DFT results

1. ordered AuMg0.5Zn0.5Pt4 [Cm]: PBE (remark: doubtful: it includes the strain energy of another functional's geometry) formation energy from the elements -0.22 eV per atom
2. LiZnN [F-43m], (110) surface, 10.3 Å film: PBE+D3(BJ) calculated electronic band gap 0.65 eV; vs experiment: bulk LiZnN (F-43m): band gap = 1.98 eV (photoacoustic spectroscopy)
3. ordered InAs0.6Sb0.4 [Cm], neutral V_In (site 1 of 5), periodic cell with 30 atoms: PBEsol calculated gap between the highest occupied and lowest unoccupied levels 0.000 eV
4. ZnSiPAs [Cc]: r²SCAN conduction-band effective mass 0.35 m_0